Calculated properties

[r2SCAN] TiGa3 (Pm-3m, #221), neutral Ti vacancy (V_Ti), 32-atom cell: electronic DOS in a window of about ±0.4 eV centered on the Fermi energy = 0.417 states/eV per atom
[PET-OMat-S (machine-learned potential)] B2 RuTi: V/N = 15 Å³ per atom [experiment: volume 14.42 Å³/atom (diffraction)]
[rev-vdW-DF2] Bi4Se4IBr3 (Pm, #6): reciprocal of the direction-averaged inverse hole effective mass = 0.757 m_e
[HSE03] monoclinic bismuth orthovanadate: computed band gap = 1.6 eV
[HSE06@PBE] Al5NP4(1 0 0) (Imm2, #44), 5.6 Å film: ionization potential = 5.9 eV
[SevenNet-l3i5+D3(BJ) (machine-learned potential)] WMo3Se4S2Te2 (Pm): polycrystalline shear modulus in the Voigt-Reuss-Hill approximation = 17.24 GPa, E_VRH = 46.39 GPa, highest Gamma-point phonon wavenumber of the calculated cell = 388.3 1/cm, mixing enthalpy with respect to Pm WMo3Se6Te2 and Pm WMo3S6Te2 = 8.918 meV per atom, Poisson's ratio (Voigt–Reuss–Hill average) = 0.346
[PBE] BaCuZnAs2 (I-4m2, #119), Sr atom occupying a Ba lattice site (Sr_Ba), 1 in 5: unit cell dimension a = 4.151 Å, c-axis length = 12.71 Å, average distance from the impurity site to the 20 nearest atoms = 3.704 Å, volume change per atom = -1.166 %
[SevenNet-0+D3(BJ) (machine-learned potential)] BiSbSe3 (R3m, #160), two-dimensional (2D) nanosheet, 2 layers: energy of cleavage = 0.4 J/m2
[PBEsol] KLi4NbO5 (P-1, #2), Mo atom occupying a Nb lattice site (Mo_Nb), 1 in 4: computed max. energy gap near EF = 2.759 eV, computed HOMO-LUMO energy gap ΔEHL = 0.444 eV
[PBE] Mg3O2Se(11-20) (P-3m1, #164), 8.3 Å film: ionization potential = 4.1 eV
[HSE06] ScGe2SbS5 (P3m1, #156): computed band gap = 1.1 eV
[PBE] HfSSe (P3m1, #156), two-dimensional (2D) nanosheet, 2 layers: ionization potential = 5.7 eV
[r2SCAN+rVV10] ordered W0.5Mo0.5Se2 (Pmma, #51), two-dimensional (2D) nanosheet, 2 layers: EA = 3.9 eV
[rSCAN] germanium(0 0 1), 10.1 Å film, hydrogen-capped: EA = 3.7 eV
[r2SCAN] ordered Ge0.625Si0.375 (P3m1, #156), neutral Si vacancy (V_Si) (site 3 of 3), 32-atom cell, Si-rich (remark: doubtful: it includes the strain energy of another functional's geometry): E_form = 2.7 eV
[HSE06] TiBrCl(1 0 0) (P4/nmm, #129), 11.5 Å film: largest local spin magnetic moment μ_spin = 1.563 μB